Simulation summary

[DFT-r2SCAN] AlCa3Sb3 in Pnma: shear modulus = 27 GPa, Young's modulus = 65 GPa [measured: shear modulus 24.6 GPa (polycrystal, 300 K, ultrasonic sound velocities)]
[DFT-PBEsol] As7K2Ni12 in P-6: shear modulus = 44 GPa, Young's modulus = 119 GPa